Calculated properties

[PBE+D3(BJ)] Mo1 S1 Se3 V1 (space group P3m1, trigonal), at 3 GPa: DOS at the Fermi level = 0.280 states/eV per atom, DOS spin polarization near E_F = -21.99 %, largest local magnetic moment (spin contribution) = 0.682 μ_B
[PBE] hafnium tin oxide (HfSnO4) (space group R-3m, rhombohedral): formation energy from the elements = -2.4 eV atom⁻¹
[BLYP] zirconium titanium nitride (ZrTi4N5) (space group R-3m, rhombohedral), +1.6% biaxial strain in the (10-10) plane: density of electronic states g(E) within roughly 0.2 eV on either side of the Fermi level = 0.446 states/eV per atom
[r²SCAN] Br3 N1 Sc2 (space group Ibam, orthorhombic), at 3 GPa: average volume per atom = 20 A^3/atom
[PW91] chalcopyrite silver gallium telluride: computed band gap = 0.2 eV [measured: band gap = 1.32 eV (chalcopyrite, direct)]
[PBEsol] S4 Te1 Zn5 (space group I-4m2, tetragonal): conduction-band effective mass = 0.14 m_e
[PW91] YGa2Al3N6 (space group P3m1), +3% biaxial strain in the (11-20) plane: direction-averaged hole mass m_h (harmonic mean) = 0.505 m_e, strain-induced change in total energy = 22.14 meV/atom, average in-plane normal stress (+ tensile, − compressive) = 9.780 GPa
[PET-OMat-S (machine-learned potential)] Ge5 Si2 Sn1 (space group P3m1, trigonal): average volume per atom = 24 A^3/atom
[PBEsol] pyrochlore lutetium titanate: conduction-band effective mass = 0.94 m_e
[PBEsol] Co3Au intermetallic (space group Pm-3m, cubic), +3% uniaxial strain along [111]: average volume per atom = 12 A^3/atom
[r²SCAN] Ga2NAs (space group P3m1): formation energy from the elements = -0.2 eV atom⁻¹
[PBE] layered hexagonal aluminum nitride: average volume per atom = 10 A^3/atom [measured: AlN (P63mc): volume = 10.43 Å³/atom (diffraction)]
[WC] CdPbSe2 (space group P4/mmm), at 4 GPa: density of electronic states g(E) within roughly 0.2 eV on either side of the Fermi level = 0.166 states/eV per atom, ⟨v_F⟩ = 6.670 10⁵ m/s
[LDA] lead selenide (PbSe) (space group Fm-3m, cubic), on the lattice of SnSe: G_Hill = 38.57 GPa, Young's modulus (Voigt–Reuss–Hill average) = 98.65 GPa, elastic stiffness constant C11 = 194.0 GPa, elastic stiffness constant C12 = 14.48 GPa, elastic stiffness constant C44 = 20.12 GPa, ν (Hill average) = 0.279 [measured: unstrained PbSe (Fm-3m): Young's modulus = 64.3 GPa (polycrystal, resonant ultrasound spectroscopy), C12 = 19 GPa (300 K), C44 = 15.9 GPa (300 K), Poisson's ratio = 0.28; unstrained PbSe (clausthalite, Fm-3m): shear modulus = 25.9 GPa; unstrained PbSe (cubic, Fm-3m): C11 = 117.8 GPa (single crystal, 298 K)]
[PBEsol] Ge1 Si5 W3 (space group Cm, monoclinic), +2.4% biaxial strain in the (001) plane: average volume per atom = 14 A^3/atom
[PET-MAD-S 1.6 (machine-learned potential)] Au3InPd4 intermetallic (space group P-3m1, trigonal) (remark: without LO-TO splitting): ω_max(Γ) = 195 1/cm